First-principles data

tetragonal Zn₄Co₃Rh (No. 123), cell parameters taken from RhPt₃Zn₄
functional: LDA
net magnetic moment: 0.31 μB per atom

trigonal In₂CuAgNi₂ (No. 156), -1% isotropic strain within the (11-20) plane
functional: r2SCAN
density of states within about 0.2 eV of the Fermi level: 0.450 states/eV per atom
energy relative to the unstrained cell: 1.573 meV/atom
mean in-plane stress, positive in tension: -1.872 GPa

InGa3Al2As6 (Pmm2)
functional: r2SCAN
formation energy: -0.49 eV per atom

trigonal HgPdS₂ (No. 156), cell parameters taken from PtHgS₂
functional: PBEsol+DMFT
theoretical band gap: 0.00 eV

tetragonal NiSc₂Mg₂ (No. 139), (001) plane strained biaxially by +2%, remaining dimensions unchanged
functional: LDA
theoretical band gap: 0.00 eV

Tl4AgBr3I2 (C2/m)
functional: PBEsol
transverse speed of sound in a polycrystal: 0.979 km/s
elastic Debye temperature: 100.5 K

tetragonal AlIr₂HfY (No. 119)
functional: HSE06
formation energy: -0.98 eV per atom

rhombohedral Cu₃CrTeSe₃ (No. 160)
functional: HSE06
theoretical band gap: 0.00 eV

tetragonal MgSrSb (No. 139), at 4 GPa
functional: r2SCAN
change in volume: -7.952 %

monoclinic ordered GaTe₀.₂₅Se₀.₇₅ (No. 6)
functional: rVV10
density: 4.897 g/cm³
mean distance to the nearest neighbour: 2.520 Å
lattice constant a: 6.795 Å
lattice constant b: 3.935 Å
lattice constant c: 8.470 Å
β of the conventional cell: 105.6 °

monoclinic Al₆SbAsTe₄ (No. 12)
functional: LDA
remark: doubtful: it includes the strain energy of another functional's geometry
formation energy: -0.23 eV per atom

CaMgSn2O6 (Imm2)
functional: r2SCAN+D3(BJ)
lowest optical phonon at the zone centre (negative if imaginary): 76.20 cm⁻¹
mean electronic relative permittivity: 3.840
long-wavelength refractive index (mean over directions): 1.960

SrCo2Al9 (P6/mmm)
functional: PBEsol
resistivity at 300 K: 13.0 μΩ cm

InAl3Sb4 (P3m1), +1% biaxial strain in the (11-20) plane
functional: HSE06
theoretical smallest direct gap: 1.150 eV
energy relative to the unstrained cell: 2.093 meV/atom
mean in-plane stress, positive in tension: 1.083 GPa

rock-salt PbTe (Fm-3m), +1.5% uniaxial strain along [110]
functional: PET-OMat-S (machine-learned potential)
energy relative to the unstrained cell: 0.829 meV/atom
uniaxial stress, positive in tension: 0.492 GPa

Hf2Ge (I4/mcm)
functional: BEEF-vdW
lowest optical phonon at the zone centre (negative if imaginary): 90.89 cm⁻¹

Nb3WS8 (C2/m)
functional: r2SCAN+D3(BJ)
lattice constant a: 11.52 Å
lattice constant b: 6.655 Å
lattice constant c: 8.230 Å
density: 5.293 g/cm³
mean distance to the nearest neighbour: 2.444 Å
β of the conventional cell: 134.4 °

cubic CaCl₂ (No. 225)
functional: rVV10
volume: 25.0 Å³ per atom
expt.: CaCl2 (Pnnm): volume 28.09 Å³/atom (diffraction)

orthorhombic CuRhZr₄ (No. 65)
functional: PBEsol
lowest optical phonon at the zone centre (negative if imaginary): 74.65 cm⁻¹

NaLa2TaS4O2 (P1)
functional: MACE-MPA-0+D3(BJ) (machine-learned potential)
remark: doubtful
volume: 20.6 Å³ per atom

tetragonal Ga₂AgLiS₄ (No. 121), +2.4% isotropic strain within the (001) plane
functional: SCAN
theoretical band gap: 1.64 eV

orthorhombic ordered Cd₀.₇₅Zn₀.₂₅O (No. 65)
functional: r2SCAN0
theoretical smallest direct gap: 1.940 eV
expt.: Cd0.75Zn0.25O (alloy, Fm-3m): optical gap 2.8 eV

trigonal Hg₂Ag₂LaMg (No. 164)
functional: HISS
remark: without LO-TO splitting
highest zone-center phonon frequency: 186 cm⁻¹

rhombohedral NiRaBr₆ (No. 166), cell parameters taken from RaPdBr₆
functional: SCAN
theoretical band gap: 0.00 eV

cubic LaMg₂ (No. 227)
functional: SevenNet-l3i5 (machine-learned potential)
remark: without LO-TO splitting
highest zone-center phonon frequency: 297 cm⁻¹

hexagonal GaTe
functional: r2SCAN+D3(BJ)
density: 5.398 g/cm³
mean distance to the nearest neighbour: 2.545 Å
lattice constant a: 4.077 Å
lattice constant c: 16.87 Å
mean distance from the Te site to its 3 nearest neighbours: 2.665 Å
expt.: a = 4.06, c = 16.96 Å (GaS type); GaTe (monoclinic, C2/m): density 5.44 g/cm³

NiAuSn2 (P-3m1)
functional: rMS-RPBEl
theoretical band gap: 0.00 eV

tetragonal NiRhMg₄ (No. 97)
functional: LDA
density of states within about 0.4 eV of the Fermi level: 0.442 states/eV per atom

orthorhombic Al₃GaTlAs₅ (No. 44)
functional: r2SCAN
lowest optical phonon at the zone centre (negative if imaginary): 38.14 cm⁻¹

tetragonal AuPt (No. 129)
functional: WC
density of states within about 0.2 eV of the Fermi level: 0.992 states/eV per atom
mean Fermi velocity: 3.748 10⁵ m/s

monoclinic Cd₂PbSeTe₂ (No. 8), -1.5% uniaxial strain parallel to [010]
functional: HSEsol
theoretical band gap: 1.83 eV

tetragonal CoRhTa₂ (No. 123)
functional: HSE06
formation energy: -0.18 eV per atom